Computed values

crystal, symmetry, case, measured, functional, remark, result
SrCaZrTiO6, P4/n, -, -, DFT (PBE), -, V/N 12.8 A^3/atom
MnZnS₂, Cm, under biaxial strain of +0.5% in the (001) plane, -, DFT (PBEsol), -, maximum local spin moment 4.583 Bohr magnetons
SiGe, R3̄m, "+3% strain along the [112̄0] axis, no transverse cell relaxation", -, DFT (PBEsol), -, mean nearest-neighbour distance 2.408 Å; minimum first-shell distance around Ge 2.419 Å; maximum first-shell bond length around germanium 2.461 Å
NaLaTi₂O₆ (sodium lanthanum titanate), P4/mmm, under uniaxial strain of +1.6% in the [110] direction, -, PET-OMAD-S+D3(BJ) (machine-learned potential), -, V/N 11.5 A^3/atom
Co (cobalt metal), Fm3̄m, -, "Co (cubic close-packed (fcc), nanocrystalline, Fm-3m): ordered moment = 1.8 μB (film, 21.6 nm, for Co, 300 K, SQUID magnetometry)", DFT (PBEsol), -, mean density of states in a window of roughly ±0.2 eV centred on EF 1.187 states/eV per atom; Fermi velocity averaged over the Fermi surface 3.687 10⁵ m/s; spin polarization near EF -73.42 %; maximum local spin moment 1.685 Bohr magnetons
fcc copper, -, -, -, r2SCAN meta-GGA, -, mean density of states in a window of roughly ±0.2 eV centred on EF 0.285 states/eV per atom; Fermi velocity averaged over the Fermi surface 11.48 10⁵ m/s
Hg₄S₃Se, P3m1, -, -, HSE06 hybrid DFT, -, calculated electronic band gap 0.16 eV
SnI₂ (stannous iodide), -, sheet, -, DFT (PBEsol), -, VBM depth below vacuum 5.81 eV
SnSi₃O₈, C2/m, under uniaxial strain of -1% in the [010] direction, -, DFT (PBEsol), -, V/N 8.8 A^3/atom
HgZn₃Se₂Te₂, P3m1, under biaxial strain of +3% in the (0001) plane, -, PBEsol+D3(BJ), -, V/N 27.6 A^3/atom
ZnSiO₃ (zinc metasilicate), Ibam, "(100)-plane biaxial strain: +2%, cell clamped out of plane", -, DFT (PBEsol), -, "direction-averaged hole mass mh (harmonic mean) 1.664 mₑ; elastic strain energy 11.18 meV/atom; average in-plane normal stress (+ tensile, − compressive) 6.502 GPa"
Zn₅S₃Se₂, R3m, at 3 GPa, -, DFT (PBEsol), -, CBM effective mass 0.15 mₑ
MoTiN2, P-6m2, -, -, PET-MAD-S 1.6 (machine-learned potential), -, V/N 9.6 A^3/atom
Si₆Ge₃CSn₂, Cm, under biaxial strain of -0.75% in the (001) plane, -, r2SCAN meta-GGA, -, "mean density of states in a window of roughly ±0.4 eV centred on EF 0.095 states/eV per atom; elastic strain energy 1.404 meV/atom; average in-plane normal stress (+ tensile, − compressive) -1.356 GPa"
Ta₃NbC₂N₂, P3m1, -, -, DFT (PBE), -, V/N 13.7 A^3/atom
GeSiC2, P-4m2, -0.75% biaxial strain in the (001) plane, -, DFT (PBE), -, V/N 11.2 A^3/atom
Ga2BiSe4, P4/nnc, -, -, r2SCAN meta-GGA, doubtful, CBM effective mass 0.35 mₑ
In₂AlPAs₂, Cm, at 1.5 GPa, -, HSE06@PBE, -, calculated electronic band gap 1.71 eV
V₂O₅ (divanadium pentoxide), I4/mmm, lattice fixed to that of Ta₂O₅, -, DFT (PBE), -, net magnetization 0.00 μB/atom
HfZr₃O₈, Pmm2, under biaxial strain of +1% in the (010) plane, -, DFT (PBE), -, V/N 11.6 A^3/atom
BaCaPb₂O₆, P4/mmm, lattice fixed to that of BaCaSn₂O₆, -, DFT-LDA, -, mean density of states in a window of roughly ±0.2 eV centred on EF 0.027 states/eV per atom
MgHg3Zn2S6, P3m1, -2.25% uniaxial strain along [0001], -, DFT (PBEsol), -, V/N 22.7 A^3/atom
Ta3Co8Al, C2/m, -, -, EAM (force field), -, minimum optical phonon frequency ω_min at the Γ point (imaginary modes negative) 65.19 cm-1
CoAl (cobalt monoaluminide), Pm3̄m, lattice fixed to that of IrAl, -, DFT (PBE), -, "mean density of states in a window of roughly ±0.2 eV centred on EF 0.605 states/eV per atom; Fermi velocity averaged over the Fermi surface 2.751 10⁵ m/s; maximum local spin moment 0.123 Bohr magnetons; Drude plasma energy ħω_p averaged over directions 3.614 eV; bulk resistivity × MFP, directional mean 16.68 10⁻¹⁶ Ω m²; spin polarization near EF 35.89 %"
Re₂Se₃S, -, "sheet, strained +1.5% along both in-plane axes", -, DFT (PBEsol), -, direction-averaged hole mass mh (harmonic mean) 0.989 mₑ; elastic strain energy 6.733 meV/atom; mean in-plane 2D stress (positive = tensile) 2.435 N/m
hexagonal pentaniobium trisilicide, -, at 6 GPa, Nb5Si3 (I4/mcm) at ambient pressure: volume = 16.03 Å³/atom (diffraction), DFT (PBE), -, V/N 15.8 A^3/atom
YInGaN3, Imm2, -, -, PET-OMAD-S (machine-learned potential), -, minimum optical phonon frequency ω_min at the Γ point (imaginary modes negative) -175.1 cm-1
CdSc₂S₄, P1, -, -, DFT (PBE), doubtful: it includes the strain energy of another functional's geometry, formation energy per atom -1.36 eV per atom
CsCl-type PdMg, Pm-3m, -, volume = 15.78 Å³/atom (diffraction), r2SCAN meta-GGA, -, V/N 15.7 A^3/atom
FePd₂Pt, Pmmm, under uniaxial strain of -1.6% in the [010] direction, -, DFT (PBEsol), -, V/N 14.0 A^3/atom
Cs₂LaLuS₄, C2/m, -, -, DFT (PBE), -, unit-cell edge length a 16.29 Å; b-axis lattice constant 4.183 Å; unit cell dimension c 7.262 Å; ρ 4.807 g cm⁻³; mean nearest-neighbour distance 2.948 Å; cell angle beta (conventional cell) 98.68 °
Cu₃InAlO₆, R3m, -, -, DFT (PBEsol), -, formation energy per atom -1.29 eV per atom